Calculated properties

Compound & Space group & Method & Magnetic moment per atom [Bohr magnetons per atom] & experiment \\
\hline
MgBa2H6 & P-3m1, #164 & r2SCAN meta-GGA & 0.0 & - \\
GaV2C MAX phase & - & r2SCAN meta-GGA & 0.0 & - \\
Cu2FeO2(BO3) & P21/c & HSE06 hybrid DFT & 0.0 & - \\
Li6Si2O7 & P-421m & HSE06 hybrid DFT & 0.0 & - \\
GaCu2BS4 & I-4, #82 & r2SCAN meta-GGA & 0.0 & - \\
Ca5Te4S & Immm & r2SCAN meta-GGA & 0.0 & - \\
AlAs & - & HSE06 hybrid DFT & 0.0 & - \\
half-Heusler CdNaAs & - & r2SCAN meta-GGA & 0.0 & - \\
AlNi6Mn & Fm-3m, #225 & r2SCAN meta-GGA & 0.8 & Mn0.5Al0.5Ni3 (alloy, Pm-3m): saturation moment per atom 0.465 μB (Spontaneous magnetisation extrapolated to 0 K) \\
Ga12SrO19 & P6_3mc, #186 & r2SCAN meta-GGA & 0.0 & - \\
TlSe-type InTlTe2 & - & HSE06+D3 & 0.0 & - \\
MnFeGa2 & P4/mmm & r2SCAN meta-GGA & 0.0 & - \\
Ba2YTaO6 & I4/m & r2SCAN meta-GGA & 0.0 & - \\
CuPtMg4 & I422, #97 & r2SCAN meta-GGA & 0.0 & - \\
fluoborite (Mg3BO3F3) & - & r2SCAN+rVV10 & 0.0 & - \\
TiGeSi & Fdd2, #43 & r2SCAN meta-GGA & 0.0 & - \\
ZrLiAs & P4/nmm, #129 & r2SCAN meta-GGA & 0.0 & - \\
ZrGe2O6 & P-31m, #162 & r2SCAN meta-GGA & 0.0 & - \\
InSiS3 & R-3, #148 & HSE06 hybrid DFT & 0.0 & - \\
PbAgF6 & P-1, #2 & r2SCAN meta-GGA & 0.0 & - \\
Bi2S6O21 & P-1, #2 & r2SCAN meta-GGA & 0.0 & - \\
Ca3Sn2O7 & Cmc21 & HSE06 hybrid DFT & 0.0 & - \\
Cr4AlAgS8 & F-43m, #216 & HSE06 hybrid DFT & 0.0 & - \\
rhombohedral SnTe & - & r2SCAN+rVV10 & 0.0 & - \\
TaNiH3 & Cmcm & r2SCAN meta-GGA & 0.0 & - \\
Zr3N & R-3c & r2SCAN meta-GGA & 0.0 & - \\
GaCuSeS & Cc, #9 & r2SCAN meta-GGA & 0.0 & - \\
CrMgO4 & Cmcm, #63 & r2SCAN meta-GGA & 0.0 & - \\
MAX-phase GaV2N & - & r2SCAN meta-GGA & 0.0 & - \\
Ga4Ni3Sr3 & R3m, #160 & r2SCAN meta-GGA & 0.0 & - \\
Fe11VY & Imm2, #44 & r2SCAN meta-GGA & 1.9 & - \\
Mo2CaO4 & I4_1/amd, #141 & r2SCAN+U & 0.0 & - \\